Computed values

Mg2Pb3SnS6 (space group P3m1) / r²SCAN (remark: doubtful: so small a gap may close between the k-points) / calculated band gap Eg: 0.07 eV
MnRh (space group Pm-3m), ↑↑ spin arrangement / PBEsol+SOC / net magnetic moment μ: 2.03 Bohr magnetons per atom
B₂NiTa (space group Pnma) / GGA-PBE / volume: 9.6 Å³ per atom; vs experiment: volume 9.58 Å³/atom (diffraction)
strontium manganese trioxide (space group R-3c), ↑↓↑↓ spin stacking of (0001) planes / r2SCAN+SOC / maximum local spin moment: 2.650 μB / maximum absolute m_orb over all atomic sites: 0.018 μB; vs experiment: SrMnO3 (Pm-3m): ordered moment 2.6 μB (for Mn, 77 K, neutron diffraction)
YCr2Ge2 (space group I4/mmm) / mBEEF / electronic DOS in a window of about ±0.2 eV centered on the Fermi energy: 0.384 states/eV per atom / maximum local spin moment: 3.458 μB
cubic K2SnBr6 (space group Fm-3m) / HSE / calculated minimum direct band gap: 2.239 eV
FeNi₄Pd₃ (space group I4/mmm) / GGA-PBEsol / lowest ω_opt(Γ) (< 0 if imaginary): 118.9 cm⁻¹
AlBa₃GaSn₂ (space group Imm2) / GGA-PBEsol / lowest ω_opt(Γ) (< 0 if imaginary): 43.89 cm⁻¹
AuPt₉Sn₂ (space group P4/mmm), under biaxial strain of +2% in the (001) plane / PET-OMat-S (machine-learned potential) / volume: 16.7 Å³ per atom
InSb₃Te₄Y₈ (space group R-3m) / r²SCAN / theoretical density: 5.909 g/cm3 / mean nearest-neighbor separation: 3.060 angstrom / unit-cell edge length a: 8.771 angstrom / cell parameter along the c axis: 21.53 angstrom / mean distance d_avg of the 6 nearest atoms from the In site: 3.012 angstrom
V2ZrPd4Ge2Si2 (space group Immm) / HSE (remark: doubtful) / volume: 15.5 Å³ per atom
ordered MoS₀.₅Se₁.₅ (space group Pmm2) / r2SCAN+D3(BJ) / calculated minimum direct band gap: 1.175 eV
Ga7P2As2Sb3 (space group R3m) / MACE-MPA-0 (machine-learned potential) / lowest ω_opt(Γ) (< 0 if imaginary): 28.24 cm⁻¹
Cu₂O₃S (space group P2₁/c), under biaxial strain of +0.8% in the (010) plane / HSE / strong optical absorption onset E_onset at 10 μm⁻¹: 3.744 eV / reflectivity at 589 nm: 13.53 % / index of refraction at 589 nm: 2.164 / extinction coefficient at 589 nm: 0.000 / index of refraction at 193 nm: 1.947 / extinction coefficient at 193 nm: 0.913
GaAl4BAs6 (space group P3m1) / HSEsol / calculated minimum direct band gap: 0.928 eV
C₆H₈P₂ (space group P2₁/c) / rVV10 / formation enthalpy: -0.03 eV/atom
Nb3Co2Rh (space group Cm), at 3 GPa / r²SCAN / electronic DOS in a window of about ±0.4 eV centered on the Fermi energy: 0.998 states/eV per atom
Al₃TiZr₄ (space group Fmmm) / GGA-PBEsol / formation enthalpy: -0.33 eV/atom
Co₄In₃SbSn₂ (space group P3m1) / GGA-PBEsol / formation enthalpy: 0.03 eV/atom
Co₂Pt (space group Fd-3m), ↑↑ spin arrangement / vdW-DF2 / net magnetic moment μ: 1.30 Bohr magnetons per atom
Cd2SeTe (space group P3m1) / GW (G0W0 from r2SCAN) / calculated band gap Eg: 1.15 eV
Mo₃Ta₂V₂ (space group C2/m), lattice parameters set to V₂W₂Mo₃ values / GGA-PBEsol / electronic DOS in a window of about ±0.2 eV centered on the Fermi energy: 0.762 states/eV per atom
stumpflite (PtSb) / r²SCAN / unit-cell edge length a: 4.183 angstrom / cell parameter along the c axis: 5.518 angstrom / theoretical density: 12.59 g/cm3 / mean nearest-neighbor separation: 2.770 angstrom; vs experiment: a = 4.13, c = 5.47 Å (NiAs type)
C₁₀H₁₀O₄S₂ (space group P-1), external pressure of 6 GPa / rVV10 / volume: 8.2 Å³ per atom; vs experiment: C10H10O4S2 (P-1) at ambient pressure: volume 10.29 Å³/atom (296 K, diffraction)
PSr (space group C2/m) / r²SCAN / volume: 31.4 Å³ per atom; vs experiment: PSr (P-62m): volume 28.14 Å³/atom (diffraction)
GaGeKO₄ (space group I-4), -2% uniaxial deformation along [110] / HSE / calculated band gap Eg: 3.87 eV
C₃H₅NSe₂ (space group P-1) / OFR2 / calculated minimum direct band gap: 2.671 eV
S₂Se₂SnTi (space group Cm), -2.4% uniaxial deformation along [010] / rVV10 / volume: 23.6 Å³ per atom
Co2C (space group Pnnm), -1.6% uniaxial strain along [001] / GGA-PBEsol / electronic DOS in a window of about ±0.2 eV centered on the Fermi energy: 0.951 states/eV per atom / strain-induced change in total energy: 2.392 meV atom⁻¹ / stress along the uniaxial loading direction (positive for tension): -5.000 GPa
ordered Zr₀.₅Hf₀.₅WC₂ (space group C2/m) / GGA-PBEsol / electronic DOS in a window of about ±0.2 eV centered on the Fermi energy: 0.285 states/eV per atom
layered perovskite Ca₃O₇Ti₂, external pressure of 5 GPa / rigid-ion Morse (force field) / volume: 11.6 Å³ per atom
barium nickel trioxide (space group Pm-3m) / HSE12s (remark: doubtful) / volume: 12.5 Å³ per atom; vs experiment: BaNiO3 (P63mc): volume 13.20 Å³/atom (diffraction)